Calculated properties

Compound, Space group, Case, Functional, Remark, Result, measured
SrGa2O4, P21/m, -, AM05, -, calculated energy band gap 3.1 eV, SrGa2O4 (phase not stated): optical gap 4.7 eV (optical absorption)
monoclinic NO2, P21/c, -, r2SCAN+D3(BJ), -, c-axis lattice parameter 6.355 Å; crystallographic density Dx 2.006 g/cc; β (conventional cell) 119.2 °, "NO2 (solid, Im-3): density 1.979 g/cm³ (78 K)"
CsLuS2O8, P-3m1, -, r2SCAN+D3(BJ)-ATM, -, electron effective mass 0.70 mₑ, -
B5N3AsP, Amm2, -, DFT-r2SCAN, doubtful: the cell and its end members may not have kept one structure, mixing enthalpy with respect to Cm B5N3P2 and Cm B5N3As2 16.24 meV per atom, -
HfPtSi, F-43m, -2% uniaxial strain along [001], DFT-PBEsol, -, strain energy per atom 3.663 meV per atom; longitudinal stress in uniaxial tension (+) or compression (−) -3.033 GPa, -
LuZrZnCd, I4/mmm, -, PET-MAD-S 1.6 (machine-learned potential), -, lowest optical phonon frequency at Γ (imaginary shown as negative) 68.74 1/cm, -
NaRhF6, R-3, -0.8% biaxial strain in the (0001) plane, DFT-r2SCAN, -, magnetic moment per atom 0.2 Bohr magnetons per atom, -
Cs3As, Fm-3m, -, MS0, -, average volume per atom 44 Å³/atom, "Cs3As (P63cm): volume 46.77 Å³/atom (293 K, diffraction)"
AuGa2AlAs4, I-42m, -, DFT-r2SCAN, -, E_form -0.2 eV/atom, -
InAl3Sb2As2, Cm, +1.6% biaxial strain in the (010) plane, DFT-r2SCAN, -, a 14.41 Å; lattice parameter b 4.216 Å; c-axis lattice parameter 7.483 Å; crystallographic density Dx 4.369 g/cc; avg. NN distance rNN 2.576 Å; distance from antimony to the closest atom in its first coordination shell 2.625 Å, -
CdHgS2, R3m, at 4.5 GPa, PET-OMat-S (machine-learned potential), -, average volume per atom 25 Å³/atom, -
Hf2ZrTi3N6, C2/m, -, HISS, "doubtful: the cells may differ in a second way, such as a distortion that only some of them made, so their differences needn't come from the stated change", density of electronic states g(E) within roughly 0.4 eV on either side of the Fermi level 0.278 states/eV per atom; mixing enthalpy with respect to R-3m HfTiN2 and R-3m ZrTiN2 -1.404 meV per atom, -